tetragonal WGe2 (I4/mmm), -1.2% (110) biaxial strain by r2SCAN → lattice constant a 3.310 Å, lattice constant c 8.083 Å, density 12.34 g/cm³, mean distance to the nearest neighbour 2.644 Å, shortest distance from Ge to its first shell of neighbours 2.632 Å, longest distance from Ge to its first shell of neighbours 2.748 Å [measured: WGe2 (MoSi2 type, I4/mmm): a = 3.32, c = 8.192 Å (Ge-rich limit of homogeneity range, quenched from 77 kbar synthesis, X-ray powder diffraction); unstrained WGe2 (MoSi2 type, I4/mmm): density 12.1 g/cm³ (X-ray density, Ge-rich limit of homogeneity range, X-ray powder diffraction)]
orthorhombic Bi2O2S (Pnnm) by HSE06 → lattice constant a 3.905 Å, lattice constant b 11.92 Å, lattice constant c 3.833 Å, density 8.972 g/cm³, mean distance to the nearest neighbour 2.359 Å, shortest distance from O to its first shell of neighbours 2.201 Å [measured: a = 3.874 Å (X-ray diffraction, on the paper's own axes)]
Ni12AlSi3 (P4/mmm) by r2SCAN → lattice constant a 3.478 Å, lattice constant c 13.92 Å, density 8.040 g/cm³, mean distance to the nearest neighbour 2.435 Å, shortest distance from Al to its first shell of neighbours 2.460 Å, longest distance from Al to its first shell of neighbours 2.506 Å
tetragonal SrCu2SiS4 (P-42c), pressure: 6 GPa by HSE06 → lattice constant a 5.297 Å, lattice constant c 11.32 Å, density 3.878 g/cm³, mean distance to the nearest neighbour 2.243 Å, shortest distance from Sr to its first shell of neighbours 2.730 Å, longest distance from Sr to its first shell of neighbours 2.730 Å [measured: SrCu2SiS4 (trigonal) at ambient pressure: density 3.825 g/cm³ (from X-ray cell)]
cubic Ni7Si (Fm-3m), uniaxial strain ε = +2.4% along [111] by PBEsol → lattice constant a 6.954 Å, density 8.676 g/cm³, mean distance to the nearest neighbour 2.434 Å, shortest distance from Ni to its first shell of neighbours 2.434 Å, longest distance from Ni to its first shell of neighbours 2.483 Å, mean transverse strain -0.566 %
BaSrAgCuO4 (Pmmm) by r2SCAN → lattice constant a 3.547 Å, lattice constant b 5.762 Å, lattice constant c 5.860 Å, density 6.382 g/cm³, mean distance to the nearest neighbour 2.152 Å, shortest distance from Ag to its first shell of neighbours 2.194 Å
monoclinic ordered Ge0.8Si0.2C (Cm), uniaxial strain ε = +0.5% along [010] by r2SCAN → lattice constant a 16.99 Å, lattice constant b 3.163 Å, lattice constant c 4.583 Å, density 5.300 g/cm³, mean distance to the nearest neighbour 1.845 Å, shortest distance from Ge to its first shell of neighbours 1.968 Å
triclinic ordered RbAlSe1.5S0.5 (P1) by HSE06 → lattice constant a 5.967 Å, lattice constant b 7.186 Å, lattice constant c 7.186 Å, density 3.200 g/cm³, mean distance to the nearest neighbour 2.628 Å, shortest distance from Al to its first shell of neighbours 2.249 Å
orthorhombic Sc6CrIr5 (Immm), pressure: 6 GPa by r2SCAN → lattice constant a 4.513 Å, lattice constant b 6.417 Å, lattice constant c 13.57 Å, density 10.84 g/cm³, mean distance to the nearest neighbour 2.755 Å, shortest distance from Ir to its first shell of neighbours 2.744 Å
LiBa2Fe2N3 (C2/c) by HSE06 → lattice constant a 6.940 Å, lattice constant b 11.80 Å, lattice constant c 6.865 Å, density 5.155 g/cm³, mean distance to the nearest neighbour 2.116 Å, β of the conventional cell 93.83 °
monoclinic ordered YAuSi0.25Ge0.75 (Cm), +1.2% (010) biaxial strain by r2SCAN → lattice constant a 17.02 Å, lattice constant b 4.340 Å, lattice constant c 7.688 Å, density 9.106 g/cm³, mean distance to the nearest neighbour 2.711 Å, shortest distance from Si to its first shell of neighbours 2.517 Å
tetragonal Mg4MnSe4Te (I-4) by PBEsol → lattice constant a 9.491 Å, lattice constant c 5.991 Å, density 3.666 g/cm³, mean distance to the nearest neighbour 2.560 Å